First-principles data

CaAgZnSn2 (I-4m2) was studied in r²SCAN, where its ħω_p equals 4.59 eV, its r.m.s. Fermi speed equals 9.92 ×10⁵ m/s, its product of electrical resistivity ρ and carrier mean free path λ equals 23.7 ×10⁻¹⁶ Ω m², its lowest plasma frequency ωp equals 3.87 eV, its max. plasma freq. equals 4.92 eV and its ρλ along the most favorable axis equals 21.1 ×10⁻¹⁶ Ω m².
monoclinic Cr5Te8 (C2/m) was studied in r2SCAN+rVV10, where its saturation magnetisation μ_0M_s equals 0.51 T and its degree of spin polarisation at the Fermi energy equals 51 %. When CrTe1.6 (alloy, C2/m) is measured, the saturation moment per atom is 0.9231 μB (saturation magnetization).
Within r²SCAN, LaSc2MgCu4 (R-3m) (remark: metallic, and in good metals electrons carry most of the heat) is found to have a Pugh's ductility index (B/G) of 2.11, a speed of longitudinal sound waves of 4.29 km s⁻¹, a shear-wave speed cs of 2.31 km s⁻¹, an average speed of sound of 2.58 km s⁻¹, a θD of 288 K and a minimum phonon thermal conductivity of 0.69 W/(m K).
Within r²SCAN, Ti2TaCu (P4/mmm) is found to have an avg. Bader charge (Ti) of 1.07 e, an avg. Bader charge (Ta) of -0.94 e and an avg. Bader charge (Cu) of -1.19 e.